{"formula": "K2PdCl4 (potassium tetrachloropalladate(II))", "sg": "P4/mmm", "case": "biaxially strained by +2.4% in the (100) plane", "xc": "r2SCAN", "volume per atom [A^3/atom]": 30, "measured": "unstrained K2PdCl4 (P4/mmm): volume = 28.77 Å³/atom (diffraction)"}
{"formula": "ZrMo3C2N2", "sg": "P-3m1", "xc": "PBEsol", "DOS within ~0.2 eV of E_F [states/eV per atom]": 0.368}
{"formula": "VTaO5", "sg": "Pm", "case": "P = 9 GPa", "xc": "PBE", "remark": "doubtful", "electron effective mass [m_e]": 1.36}
{"formula": "WMoSe4", "case": "sheet", "xc": "revPBE", "ionization energy [eV]": 5.1}
{"formula": "ordered W0.5Mo0.5N", "sg": "P3m1", "case": "biaxially strained by -3% in the (0001) plane", "xc": "PBE", "volume per atom [A^3/atom]": 10}
{"formula": "AlGaO3", "sg": "R32", "xc": "HSE06@PBE", "calculated band gap [eV]": 5.9, "measured": "AlGaO3 (alloy, R-3c): band gap = 6.45 eV (film, XPS energy-loss onset)"}
{"formula": "WTaS3Se", "case": "freestanding sheet, uniaxial strain ε_yy = -1%, y in-plane and ⊥ shortest lattice vector", "xc": "RPBE", "remark": "doubtful", "work function [eV]": 5.5}
{"formula": "orthorhombic LaYO3", "sg": "Pnma", "case": "started as Pnma", "xc": "r2SCAN", "volume per atom [A^3/atom]": 15}
{"formula": "InNaO", "sg": "P4/mmm", "case": "+0.75% biaxial strain in the (110) plane", "xc": "WC", "DOS within ~0.2 eV of E_F [states/eV per atom]": 0.219}
{"formula": "NbTaTiN3", "sg": "C2", "xc": "SCAN", "DOS within ~0.4 eV of E_F [states/eV per atom]": 0.395}
{"formula": "rock salt tin selenide", "sg": "Fm-3m", "case": "biaxially strained by -0.8% in the (001) plane", "xc": "SevenNet-l3i5 (machine-learned potential)", "total energy per atom referenced to zero strain [meV per atom]": 1.387, "mean in-plane normal stress in the tension-positive convention [GPa]": -1.017}
{"formula": "Pb2SnS3", "sg": "Immm", "xc": "PBEsol", "volume per atom [A^3/atom]": 25}
{"formula": "LiGaSe2 (lithium gallium selenide)", "sg": "Pna2_1", "xc": "HSE06@PBE", "calculated band gap [eV]": 3.1, "measured": "band gap = 3.13 eV (295 K, optical transmittance)"}
{"formula": "InSe (indium monoselenide)", "sg": "I4/mcm", "xc": "PBEsol", "lowest optical phonon frequency at Γ (imaginary shown as negative) [cm-1]": -35.03}
{"formula": "BiFe2AgO4", "sg": "P4/nmm", "xc": "PBE+U", "volume per atom [A^3/atom]": 16}
{"formula": "Eu3Fe6Ga2", "sg": "Im-3m", "xc": "PBE+U", "volume per atom [A^3/atom]": 17}
{"formula": "rutile germanium dioxide", "case": "shear strain of +1.12% between the [110] and [001] directions", "xc": "PBEsol", "remark": "without LO-TO splitting", "maximum zone-center phonon frequency (no LO-TO splitting) [cm-1]": 817, "measured": "unstrained GeO2 (rutile-type, P42/mnm): highest zone-centre phonon = 873 cm⁻¹ (300 K, micro-Raman spectroscopy)"}
{"formula": "Mn2SiTeO7", "sg": "Cm", "case": "-0.8% biaxial strain in the (001) plane", "xc": "PET-OMat-S (machine-learned potential)", "volume per atom [A^3/atom]": 13}
{"formula": "delta-tungsten mononitride", "xc": "PBE", "DOS within ~0.2 eV of E_F [states/eV per atom]": 0.521, "mean Fermi speed [10⁵ m/s]": 6.963}
{"formula": "ordered Sn0.5Ge0.5Se2", "sg": "C2/m", "case": "P-3m1 ordering", "xc": "PBE+D3(BJ)", "ΔE vs. C2/m order [meV per atom]": 2.336}
{"formula": "Al6MoTi", "sg": "P4/mmm", "case": "biaxially strained by -2.4% in the (001) plane", "xc": "PET-OMAD-S (machine-learned potential)", "volume per atom [A^3/atom]": 15}
{"formula": "Al4P3Sb", "sg": "R3m", "case": "+1% uniaxial strain along [0001]", "xc": "GFN1-xTB (tight binding)", "volume per atom [A^3/atom]": 22}
{"formula": "ordered PbS0.75Se0.25", "sg": "R-3m", "case": "P = 1.5 GPa", "xc": "PW91", "volume per atom [A^3/atom]": 27}
{"formula": "Hf2Au", "sg": "I4/mmm", "case": "-0.75% uniaxial strain along [100]", "xc": "revTPSS", "volume per atom [A^3/atom]": 20, "measured": "unstrained Hf2Au (I4/mmm): volume = 20.19 Å³/atom (diffraction)"}
{"formula": "In2BPSb2", "sg": "P3m1", "xc": "PBE", "lowest optical phonon frequency at Γ (imaginary shown as negative) [cm-1]": 33.18}
{"formula": "Cd3HgTe4", "sg": "P-43m", "xc": "LDA", "volume per atom [A^3/atom]": 33}
{"formula": "AlGa2ScIn2N6", "sg": "Cm", "case": "-0.5% axial strain in the [001] direction", "xc": "PBEsol", "distance from N to its farthest first-shell neighbor [Å]": 2.206, "average transverse strain [%]": 0.157}
{"formula": "InGaSeTe", "sg": "P4mm", "xc": "r2SCAN", "remark": "doubtful: it includes the strain energy of another functional's geometry", "ΔE_f [eV/atom]": 0.0}
{"formula": "VNb2TaO10", "sg": "Amm2", "case": "biaxially strained by +2% in the (100) plane", "xc": "PBEsol", "volume per atom [A^3/atom]": 17}
{"formula": "Ge3Si7", "sg": "R3m", "case": "-1% biaxial strain in the (0001) plane", "xc": "PET-OMAD-S (machine-learned potential)", "volume per atom [A^3/atom]": 20}
{"formula": "Co3Fe", "sg": "Pmm2", "case": "biaxially strained by +0.5% in the (001) plane", "xc": "CHGNet 0.3.0 (machine-learned potential)", "total energy per atom referenced to zero strain [meV per atom]": 0.288, "mean in-plane normal stress in the tension-positive convention [GPa]": 0.815}
{"formula": "Ta", "sg": "Fm-3m", "xc": "optB88-vdW", "DOS within ~0.2 eV of E_F [states/eV per atom]": 1.232, "mean Fermi speed [10⁵ m/s]": 5.609, "total energy with respect to the body-centered cubic phase [meV per atom]": 255.7}